1. cubic perovskite CaTiO3, external pressure of 1.5 GPa: GGA-PBEsol CBM effective mass 0.53 m0
2. ScInAlN3 in #44: GGA-PBE hole conductivity effective mass (directional harmonic mean) 0.484 m0
3. Ba2Ag2PSb in P-6m2: GGA-PBEsol (remark: doubtful) c lattice constant 8.966 Å
4. GeBiSbTe4, two-dimensional structure: HSE (remark: doubtful: the step to a band edge, which was taken from another method's bands, may not hold here) theoretical VBM–CBM gap 0.64 eV
5. CrO3 in #40, +1.5% strain along the [001] axis, no transverse cell relaxation: PBE+D3(BJ) minimum optical phonon frequency ω_min at the Γ point (imaginary modes negative) 69.33 1/cm, direction-averaged optical dielectric constant 4.111, long-wavelength index of refraction (isotropic average) 2.027; vs observed: CrO3 (Ama2): refractive index 1.722 (film, at 248 nm)
6. fluorite TiO2: GFN1-xTB (tight binding) energy relative to anatase 298.4 meV/atom
7. half-Heusler YPdBi: PET-MAD-S 1.6 (machine-learned potential) formation enthalpy -1.07 eV per atom
8. ZnS in #186: GGA-PBEsol cell volume per atom 19.2 Å³/atom; vs observed: volume 19.78 Å³/atom (16-layer polytype, diffraction)
9. NaScCrO4 in #4: PBE+U magnetic moment per atom 0.29 μB/atom
10. HfLiGe in #139: PET-MAD-S 1.6 (machine-learned potential) K_0 82 GPa
11. YZrS2 in R-3m, at 3 GPa: GGA-PBE dilatation ΔV/V -2.514 %
12. TiNb2CN2 in #156: PET-OMAD-S (machine-learned potential) cell volume per atom 10.3 Å³/atom